Simulation summary

## S2Se4Sn3 (P3m1, no. 156), under uniaxial strain of +1.5% in the [1-100] direction
PET-OMAD-S+D3(BJ) (machine-learned potential) results
remark: doubtful: it relaxed to a cell whose proportions differ from the given one's by over 8%
mean atomic volume: 22.7 Å^3/atom

## YAl2InN4 (Cmmm)
DFT-PBE results
mean atomic volume: 11.6 Å^3/atom

## ordered Ge0.75Si0.25 (Pmn2_1, no. 31), under uniaxial strain of +1.5% in the [001] direction
DFT (LDA) results
mean atomic volume: 21.4 Å^3/atom

## CoNiRuSi6 (P3m1, no. 156), under uniaxial strain of -1% in the [11-20] direction
PET-OMat-S (machine-learned potential) results
mean atomic volume: 13.7 Å^3/atom

## NaPZn (P4/nmm, no. 129), under uniaxial strain of -3% in the [001] direction
DFT-PBE results
mean atomic volume: 18.9 Å^3/atom

## CdGa3MgO8Sc (R3m, no. 160)
SevenNet-l3i5 (machine-learned potential) results
mean atomic volume: 11.8 Å^3/atom

## ordered SnS0.75Se1.25 (Cm, no. 8), (010) plane strained biaxially by -1.5%
rev-vdW-DF2 results
mean atomic volume: 24.5 Å^3/atom

## Cu3Au-type Ir3Nb
PET-OMat-S (machine-learned potential) results
mean atomic volume: 15.2 Å^3/atom
experiment: volume 14.72 Å³/atom (diffraction)

## FeNbSe4 (P-6m2, no. 187)
rev-vdW-DF2 results
mean atomic volume: 20.3 Å^3/atom

## A-lanthanum oxide, under uniaxial strain of +2% in the [0001] direction
PET-OMat-S+D3(BJ) (machine-learned potential) results
mean atomic volume: 16.4 Å^3/atom
experiment: unstrained La2O3 (Ia-3): volume 18.62 Å³/atom (diffraction)

## NaPSr (P-62m, no. 189)
RPBE results
mean atomic volume: 26.7 Å^3/atom

## As2Ga4NP (R3m, no. 160)
PET-OMat-S (machine-learned potential) results
mean atomic volume: 19.9 Å^3/atom

## Ca2O6TiZr (Fm-3m, no. 225)
DFT-PBEsol results
mean atomic volume: 12.5 Å^3/atom

## Al2Ga3N6Sc (Cm, no. 8), under uniaxial strain of +0.75% in the [100] direction
PET-OMAD-S (machine-learned potential) results
mean atomic volume: 11.5 Å^3/atom

## YAlO3 (Imma), +1.5% uniaxial strain along [001]
DFT-PBEsol results
mean atomic volume: 10.1 Å^3/atom
experiment: unstrained YAlO3 (P63/mmc): volume 12.34 Å³/atom (diffraction)

## HfO6SnSr2 (I4/m, no. 87), (001) plane strained biaxially by -3%
DFT-PBEsol results
mean atomic volume: 12.8 Å^3/atom

## GeMoRuSi3 (P4mm, no. 99)
PET-OMat-S (machine-learned potential) results
mean atomic volume: 13.9 Å^3/atom

## InBAl2P4 (P3m1)
DFT-PBEsol results
mean atomic volume: 19.3 Å^3/atom

## lutetium tantalate (LuTaO4) (P2_1, no. 4)
SCAN results
mean atomic volume: 11.5 Å^3/atom
experiment: LuTaO4 (P2/c): volume 11.92 Å³/atom (diffraction)

## CdMg2O4Zn (P4/mmm, no. 123)
SevenNet-l3i5 (machine-learned potential) results
mean atomic volume: 11.1 Å^3/atom

## SnSSe (P3m1), P3m1 order with 40% unlike pairs
PET-OMat-S+D3(BJ) (machine-learned potential) results
mean atomic volume: 24.2 Å^3/atom

## indium (In) (Pm-3m, no. 221)
DFT (LDA) results
mean atomic volume: 26.5 Å^3/atom
experiment: In (I4/mmm): volume 25.49 Å³/atom (diffraction)

## As5Ga5InSb (P3m1, no. 156)
DFT-r2SCAN results
mean atomic volume: 24.7 Å^3/atom

## tetragonal tungsten trioxide (P4/ncc, no. 130), at p = 4 GPa
vdW-DF-C09 results
mean atomic volume: 12.8 Å^3/atom
experiment: WO3 (P4/ncc) at ambient pressure: volume 13.74 Å³/atom (diffraction)

## aluminum antimonide (AlSb), (111) plane strained biaxially by +4.5%
DFT-r2SCAN results
mean atomic volume: 31.4 Å^3/atom
experiment: unstrained AlSb (F-43m): volume 28.86 Å³/atom (diffraction)

## silica (SiO2) (P6_322, no. 182)
PBEsol+D3(BJ) results
mean atomic volume: 14.7 Å^3/atom
experiment: SiO2 (P3221): volume 13.03 Å³/atom (diffraction)

## wurtzite gallium arsenide (P6_3mc, no. 186), under uniaxial strain of +0.75% in the [0001] direction
DFT-PBEsol results
mean atomic volume: 23.1 Å^3/atom
experiment: unstrained GaAs (F-43m): volume 22.59 Å³/atom (diffraction)

## O8SiSn2Ti (Cmm2, no. 35)
rigid-ion Morse (force field) results
mean atomic volume: 10.6 Å^3/atom

## Mg2S6SeZn5 (R3m, no. 160)
SevenNet-l3i5 (machine-learned potential) results
mean atomic volume: 21.5 Å^3/atom

## F4HgRb2 (I4/mmm, no. 139)
DFT (LDA) results
mean atomic volume: 19.2 Å^3/atom

## ordered Si0.5Ge0.5F4 (C2/m, no. 12)
r2SCAN+rVV10 results
remark: doubtful: it relaxed to a cell whose proportions differ from the given one's by over 8%
mean atomic volume: 10.7 Å^3/atom

## AsIn4N3 (P-43m, no. 215)
DFT-PBEsol results
mean atomic volume: 18.2 Å^3/atom